compound  symmetry  method  remark  result  experimental value
Rb2Cd2O3  P21/c  r2SCAN  -  density 5.42 g/cm³; energy above competing phases -7 meV/atom; cohesive energy 2.99 eV/atom  -
Y₂BrCl₂  C2/m, #12  HSE06  -  theoretical band gap 1.21 eV  -
La₂PI  R3̄m, #166  r2SCAN+rVV10  -  volume 31.0 Å³/atom  -
ilmenite-type MnGeO₃  R3̄, #148  r2SCAN+rVV10  -  energy of formation -1.96 eV/atom  -
TlNbO3  Fd-3m  r2SCAN+rVV10  -  energy of formation -2.35 eV/atom  -
Ba₃Gd₂Th₅As₁₀  P3̄m1, #164  r2SCAN+rVV10  the magnetic order is undecided  largest atomic moment 7.06 μB; magnetisation 0.00 T; size of the spin polarisation at Fermi level 0.0 %; lead of parallel spins over the best other order -3 meV per magnetic atom  -
Rb₂PtCl₄F₂  I4/mmm, #139  r2SCAN+rVV10  -  volume 24.0 Å³/atom  -
SrNiAl4Si2  P4/mmm  r2SCAN  -  energy of formation -0.42 eV/atom  -
Os₄Pt₅Pb  Cmmm, #65  PBE  -  theoretical band gap 0.00 eV  -
Sc₂CS  R3̄m, #166  r2SCAN+rVV10  -  volume 15.1 Å³/atom  -
Fe₃Cr₂O₇F₇  Cm, #8  PBE  -  energy of formation -1.86 eV/atom  -
Sr2RhGa3  P6/mmm  r2SCAN  -  energy of formation -0.52 eV/atom  -
Sn₂IF₃  Cmcm, #63  r2SCAN+rVV10  -  shear modulus 13 GPa; Young's modulus 33 GPa  -
KCr₂F₆  Fdd2, #43  r2SCAN+U  -  theoretical least direct gap 1.75 eV  -
CsNiF₄  Pmma, #51  r2SCAN+U  -  energy of formation -2.34 eV/atom  -
SbBO₃  P2₁, #4  r2SCAN+D4  -  energy of formation -1.96 eV/atom  -
TlAlTi₂O₆  Immm, #71  r2SCAN+rVV10  -  net moment 0.00 μB/atom  -
CaTaO2N  Pmc21  PBE  -  net moment 0.00 μB/atom  -
LiGeTaO5  Cc  r2SCAN  -  volume 10.3 Å³/atom  LiGeTaO5 (C2/c): volume 12.53 Å³/atom (293 K, diffraction)
LaBiO₂I₂  P4mm, #99  r2SCAN+rVV10  -  energy of formation -2.08 eV/atom  -
C₂SbH₇  Pmn2₁, #31  r2SCAN+D4  -  volume 12.6 Å³/atom  -
SrSnN₂  R3̄m, #166  a learned potential, on a structure that the potential relaxed and DFT didn't  -  volume by a learned potential, on a structure that it relaxed and DFT didn't 14.20 Å³ per atom; formation energy by a learned potential, on a structure that it relaxed and DFT didn't -0.397 eV per atom; energy above rivals by a learned potential, on a structure that it relaxed and DFT didn't 67 meV per atom  -
Pb3Zn3(TeO6)(PO4)2  P321  r2SCAN  -  electronic permittivity by r2SCAN 3.74  -
Li₂CaSiO₄  I4̄2m, #121  r2SCAN  -  shear modulus 60.2 GPa; Young's modulus 151 GPa  -